Within HSE06, ordered Ga0.75Al0.25N (Pmm2) is found to have a calculated smallest direct gap of 3.54 eV, a density ρ of 5.45 g/cm³ and a decomposition energy ΔEd (compound minus competing phases) of 15 meV atom⁻¹. In the lab, Ga0.75Al0.25N (alloy, P63mc) shows a band gap of 3.95 eV (film, 106 nm, 300 K, spectroscopic ellipsometry).

CdBeGeSe4 (I-4) was studied in r2SCAN+rVV10, where its enthalpy of formation equals -0.59 eV atom⁻¹.

Within r2SCAN+rVV10, Cs2AgPBr6 (Fm-3m) is found to have an enthalpy of formation of -1.08 eV atom⁻¹.

Within PBEsol, Zr7Sn (P4/mmm) is found to have an intrinsic resistivity at 300 K of 92.3 μΩ-cm.